DFT results

At the DD-r2SCANH+SOC level, CdHgS2 (Pna21) (+1.5% biaxial strain in the (001) plane, other dimensions held) shows a calculated minimum vertical band gap of 1.459 eV.
According to PBEsol+DMFT, cubic nickel nitride Ni8N (Fm-3m) has a long-time d-shell moment in the paramagnet (maximum over sites) of 0.557 Bohr magnetons, a max. d-shell μ_inst of 1.060 Bohr magnetons and a quasiparticle mass enhancement factor m*/mb of 2.402.
At the DFT-PBEsol level, tetragonal lanthanum nickel cobalt silicide La2Ni4CoSi3 (P-4m2) ([100]–[001] shear strain: +1.8%) shows a magnetic moment of 0.21 μ_B/atom.
At the PET-OMat-S (machine-learned potential) level, tetragonal vanadium iridium silicide V5IrSi2 (P-4m2) shows a ΔHf of -0.57 eV atom⁻¹.
According to SCAN, Mg2PN3 (Cmc21) (+2.4% biaxial strain in the (100) plane) has an effective mass of electrons of 0.38 m0.
According to DFT-HSE06, rhombohedral silver indium selenide (AgInSe2) (R3m) (Pm-type order, 50% pairs of dissimilar atoms) has a calculated band gap of 0.00 eV. In the lab, AgInSe2 (chalcopyrite, I-42d) shows a band gap of 1.24 eV.
At the PET-OMat-S (machine-learned potential) level, FeCoRuGe (R3m) shows a total energy with respect to the P3m1 configuration with 33% unlike-atom pairs of 11.32 meV/atom.
At the PBEsol+D3(BJ) level, B1 rubidium fluoride (uniaxial strain ε = +2% along [001]) shows a lowest zone-centre optic mode frequency (negative when imaginary) of 137.0 cm-1, a mean clamped-ion dielectric constant of 2.170, an isotropically averaged refractive index n(λ → ∞) of 1.473 and a birefringence Δn (ne − no) of -0.004. Experimentally, unstrained RbF (Fm-3m) has an electronic permittivity of 1.93 (293 K). Experimentally, unstrained RbF (NaCl type, Fm-3m) has a refractive index of 1.398 (at 589 nm, 291 K).
According to DFT-r2SCAN, tetragonal MgCdRh8Zn4Si2 (I4/mmm) ([001]–[100] shear strain: +3%) has a nearest-neighbor distance averaged over all atoms of 2.538 angstrom, a shortest Rh–neighbor distance in the first coordination shell of 2.499 angstrom and a largest Rh–ligand distance in the first coordination shell of 3.008 angstrom.
According to SevenNet-l3i5+D3(BJ) (machine-learned potential), GaB4As3PSb (P1) (+1% biaxial strain in the (100) plane) has an E(ε) − E(0) of 2.058 meV/atom and an average in-plane stress (tensile positive) of 2.153 GPa.
According to DFT-r2SCAN, cubic scandium ruthenium boride Sc2Ru6B (Fm-3m) (remark: doubtful) has a volumetric mass density of 9.184 g/cm^3.
According to DFT (LDA), rock salt scandium nitride (+0.75% biaxial strain parallel to (110)) has a mean density of states in a window of roughly ±0.2 eV centred on EF of 0.033 states/eV per atom, an E(ε) − E(0) of 1.913 meV/atom and an average in-plane stress (tensile positive) of 3.823 GPa.